Calculated properties

1. BeKF3 (space group P212121): DFT-r2SCAN highest phonon frequency 1029 cm-1, highest longitudinal phonon frequency at gamma 1029 cm-1, mean phonon frequency 346 cm-1, Debye temperature of the mean phonon frequency 665 K, widest phonon gap 62 cm-1, zero point energy 64.4 meV/atom
2. BaHfF6 (space group Cmme): DFT-r2SCAN (remark: has imaginary modes) highest phonon frequency 568 cm-1
3. NiAs-type MgTe (space group P63/mmc): r2SCAN+rVV10 highest phonon frequency 311 cm-1, mean phonon frequency 140 cm-1, Debye temperature of the mean phonon frequency 269 K, widest phonon gap 19 cm-1, zero point energy 26.1 meV/atom, isochoric specific heat at 298 K 0.314 J/(g K)
4. MnZn2TeO6 (space group C2/c): r2SCAN+U highest phonon frequency 758 cm-1, highest longitudinal phonon frequency at gamma 758 cm-1, mean phonon frequency 356 cm-1, Debye temperature of the mean phonon frequency 684 K, widest phonon gap 30 cm-1, zero point energy 66.3 meV/atom
5. C10H16N2O8 (space group P-1): r2SCAN+rVV10 highest phonon frequency 3311 cm-1, highest longitudinal phonon frequency at gamma 3311 cm-1, mean phonon frequency 1151 cm-1, Debye temperature of the mean phonon frequency 2208 K, widest phonon gap 779 cm-1, zero point energy 214.0 meV/atom
6. NaAgC2N2 (space group C2/c): DFT-r2SCAN highest phonon frequency 2221 cm-1, mean phonon frequency 429 cm-1, Debye temperature of the mean phonon frequency 823 K, widest phonon gap 1774 cm-1, zero point energy 79.8 meV/atom, isochoric specific heat at 298 K 0.656 J/(g K)
7. ordered Cu3Ta0.5Nb0.5S4 (space group P-4m2): DFT-r2SCAN highest phonon frequency 441 cm-1, highest longitudinal phonon frequency at gamma 440 cm-1, mean phonon frequency 209 cm-1, Debye temperature of the mean phonon frequency 400 K, widest phonon gap 140 cm-1, zero point energy 38.8 meV/atom
8. SrRhF6 (space group P-1): DFT-r2SCAN highest phonon frequency 664 cm-1, highest longitudinal phonon frequency at gamma 652 cm-1, mean phonon frequency 284 cm-1, Debye temperature of the mean phonon frequency 545 K, widest phonon gap 154 cm-1, zero point energy 52.8 meV/atom
9. MnBaAsO6 (space group P312): r2SCAN+U (remark: may be too low, without LO-TO splitting) highest phonon frequency 702 cm-1
10. beta-MoGe2 (space group I4/mmm): DFT-r2SCAN highest phonon frequency 295 cm-1, mean phonon frequency 188 cm-1, Debye temperature of the mean phonon frequency 361 K, widest phonon gap 0 cm-1, zero point energy 35.0 meV/atom, isochoric specific heat at 298 K 0.289 J/(g K)
11. Be2SiO4 (space group R-3): DFT-r2SCAN highest phonon frequency 1122 cm-1, highest longitudinal phonon frequency at gamma 1122 cm-1, mean phonon frequency 598 cm-1, Debye temperature of the mean phonon frequency 1148 K, widest phonon gap 32 cm-1, zero point energy 111.3 meV/atom [measured: Debye temperature = 933 K (single crystal, from elastic constants, mean sound speed from measured single-crystal elastic constants)]
12. Nb2BaO6 (space group C2/m): DFT-r2SCAN highest phonon frequency 882 cm-1, highest longitudinal phonon frequency at gamma 882 cm-1, mean phonon frequency 350 cm-1, Debye temperature of the mean phonon frequency 671 K, widest phonon gap 0 cm-1, zero point energy 65.0 meV/atom
13. VAg3Se2S2 (space group Cmm2): r2SCAN+rVV10 highest phonon frequency 412 cm-1, highest longitudinal phonon frequency at gamma 408 cm-1, mean phonon frequency 172 cm-1, Debye temperature of the mean phonon frequency 331 K, widest phonon gap 59 cm-1, zero point energy 32.1 meV/atom
14. In11Sr3 (space group Immm): DFT-r2SCAN highest phonon frequency 165 cm-1, mean phonon frequency 85 cm-1, Debye temperature of the mean phonon frequency 164 K, widest phonon gap 9 cm-1, zero point energy 15.9 meV/atom, isochoric specific heat at 298 K 0.225 J/(g K)
15. AlSrSiH (space group P3m1): DFT-r2SCAN highest phonon frequency 1368 cm-1, highest longitudinal phonon frequency at gamma 1356 cm-1, mean phonon frequency 415 cm-1, Debye temperature of the mean phonon frequency 797 K, widest phonon gap 398 cm-1, zero point energy 77.2 meV/atom
16. Ag5BS4 (space group Pmmn): DFT-r2SCAN (remark: may be too low, without LO-TO splitting) highest phonon frequency 631 cm-1